Simulation summary

| crystal | space group | system | method | remark | result | experiment |
|---|---|---|---|---|---|---|
| KTlCdSnTe4 | I222 | - | PBEsol+D3 | - | E$_{form}$ -0.50 eV per atom | - |
| Ga$_2$AlAs$_3$ | Cm | - | MACE-MPA-0 (machine-learned potential) | - | lowest zone-centre optic mode frequency (negative when imaginary) 56.37 cm⁻¹ | - |
| rhodium | R$\bar{3}$m | under 4.5 GPa pressure | GFN1-xTB (tight binding) | - | atomic volume 14.0 Å3/atom | Rh (Fm-3m) at ambient pressure: volume = 13.75 Å³/atom (diffraction) |
| ZnCdSi$_2$As$_4$ | I$\bar{4}$ | - | PBEsol | - | Debye temperature from elastic constants 324.3 K | - |
| copper germanium selenide | Cc | uniaxial strain ε = -1% along [100] | PET-OMat-S (machine-learned potential) | - | atomic volume 22.2 Å3/atom | unstrained Cu2GeSe3 (Cc): volume = 21.48 Å³/atom (293 K, diffraction) |
| Hf2Ni2GaBi | P-4m2 | - | SCAN | doubtful: it includes the strain energy of another functional's geometry | E$_{form}$ -0.60 eV per atom | - |
| TaWMo$_3$ | Cm | under biaxial strain of -1.2% in the (001) plane | PBEsol | - | atomic volume 15.6 Å3/atom | - |
| C$_5$FeO$_5$ | C2/c | under 8 GPa pressure | LDA | - | average electron effective mass 4.34 m₀ | - |
| Hg3Bi2S2Cl8 | C2/m | - | rev-vdW-DF2 | doubtful | hole effective mass (harmonic mean over directions) 3.194 m₀ | - |
| K$_3$SeO$_4$F | P$\bar{4}$3m | - | r2SCAN | doubtful: two programs disagree under PBEsol | E$_{form}$ -1.86 eV per atom | - |
| Ba$_2$ZnPBi | Cmc2$_1$ | - | PBEsol | - | near-Fermi-level density of states (DOS, window half-width ≈ 0.2 eV) 0.337 states/eV per atom | - |
| SnCd$_3$Se$_4$ | P2/c | - | HSE06 | doubtful: it includes the strain energy of another functional's geometry | total energy with respect to the I4/mmm-ordered phase -14.24 meV/atom | - |
| VNb$_2$CN$_2$ | P$\bar{3}$m1 | at the lattice parameters of TaNb$_2$CN$_2$ | r2SCAN | - | average nearest-neighbor distance ⟨d$_{NN}$⟩ 2.192 Å; ⟨d$_{NN}$⟩ (V site, 6-fold coordination) 2.188 Å | - |
| carbon dioxide | Pbcn | under 1 GPa pressure | HSE06+D3 | - | average electron effective mass 0.71 m₀ | - |
| Pb$_2$STe | R3m | under biaxial strain of -1% in the (0001) plane | PBEsol | doubtful: the gap is so narrow that the bands may be inverted | average electron effective mass 0.12 m₀ | - |
| TaNbO$_5$ | Pm | under biaxial strain of +0.8% in the (001) plane | LDA | doubtful | average electron effective mass 0.41 m₀ | - |
| ZnY2GeN4 | I-42m | - | MS0 | - | calculated E$_g$ 1.09 eV | - |
| Ag3Cu2NiSb2 | R3m | - | r2SCAN | - | near-Fermi-level density of states (DOS, window half-width ≈ 0.2 eV) 0.244 states/eV per atom | - |
| YFeC$_2$ | Amm2 | - | PBEsol | without LO-TO splitting | ω$_{max}$(Γ) 1213 cm⁻¹ | - |
| RuNiPtTi | F$\bar{4}$3m | - | WC | - | near-Fermi-level density of states (DOS, window half-width ≈ 0.2 eV) 1.489 states/eV per atom; average electron speed at the Fermi level 1.761 10⁵ m/s; degree of spin polarisation around E$_F$ 0.07 %; largest local magnetic moment (spin contribution) 0.441 Bohr magnetons | - |
| C$_2$I$_4$O$_2$Pt$_2$ | C2/c | under 4 GPa pressure | r2SCAN+D3(BJ) | - | hole effective mass (harmonic mean over directions) 1.455 m₀ | - |
| Ti$_3$Sn | Pm$\bar{3}$m | - | r2SCAN | - | elastic stiffness constant C$_{44}$ 97.20 GPa; ν$_H$ 0.319 | - |
| dichlorodifluoromethane | Fdd2 | under 2 GPa pressure | PBEsol+D3 | - | calculated E$_g$ 5.71 eV | - |
| zinc titanium nitride | I$\bar{4}$2d | - | MACE-MPA-0 (machine-learned potential) | - | E$_{form}$ -0.90 eV per atom | - |